{"compound": "triclinic Pt10SnGe", "space_group": "No. 2", "method": "DFT-r2SCAN", "near-Fermi-level density of states (DOS, window half-width ≈ 0.4 eV) [states/eV per atom]": 0.763, "maximum zone-centre vibrational frequency of the computational cell [cm^-1]": 194.6, "formation energy referenced to the C2/m phases of Pt5Ge and Pt5Sn [meV/atom]": 16.52}
{"compound": "trigonal Sc2In3Ga3N8", "space_group": "No. 156", "method": "Hartree-Fock", "mean atomic volume [Å³/atom]": 13.8}
{"compound": "rhombohedral In4Se3S", "space_group": "No. 160", "method": "HSE06+D3(BJ)", "enthalpy of formation [eV atom⁻¹]": -0.62}
{"compound": "orthorhombic Ta4CuAu2", "space_group": "No. 65", "method": "WC", "near-Fermi-level density of states (DOS, window half-width ≈ 0.2 eV) [states/eV per atom]": 0.771}
{"compound": "PtNi4", "space_group": "I4/m", "system": "-4.5% uniaxial strain along [110]", "method": "DFT-HSE06", "mean atomic volume [Å³/atom]": 12.4}
{"compound": "trigonal TiSi2C3", "space_group": "No. 156", "method": "DFT-r2SCAN", "remark": "doubtful", "electron effective mass [mₑ]": 1.10}
{"compound": "Hf2ThO3I6", "space_group": "Cm", "method": "rVV10", "hole effective mass (harmonic mean over directions) [mₑ]": 0.406, "G_H [GPa]": 17.51, "modulus of elasticity (Hill average) [GPa]": 46.73, "maximum zone-centre vibrational frequency of the computational cell [cm^-1]": 448.0, "formation energy referenced to the R3m phases of ThOI2 and HfOI2 [meV/atom]": 14.66, "ν_H": 0.334}
{"compound": "rhombohedral GST124", "space_group": "No. 160", "system": "+1% equibiaxial strain in (0001)", "method": "rev-vdW-DF2", "E_strain [meV/atom]": 1.357, "average in-plane stress (σ_xx + σ_yy)/2 (tensile > 0) [GPa]": 0.693}
{"compound": "cubic strontium chloride", "system": "-3% equibiaxial strain in (001)", "lab value": "unstrained SrCl2 (Fm-3m): volume 28.23 Å³/atom (diffraction)", "method": "PET-MAD-S 1.6+D3(BJ) (machine-learned potential)", "mean atomic volume [Å³/atom]": 26.8}
{"compound": "orthorhombic NiCu", "space_group": "No. 59", "method": "MVS", "near-Fermi-level density of states (DOS, window half-width ≈ 0.4 eV) [states/eV per atom]": 0.963, "DOS spin polarization near E_F [%]": -69.02, "largest local magnetic moment (spin contribution) [Bohr magnetons]": 0.609}
{"compound": "monoclinic Ag2PbSnS2Se2", "space_group": "No. 5", "method": "DFT-r2SCAN", "avg. distance from Ag to its 4 NNs [Å]": 2.706}
{"compound": "Ta2NbMo3C3", "space_group": "P3m1", "method": "PET-OMat-S (machine-learned potential)", "enthalpy of formation [eV atom⁻¹]": -0.38}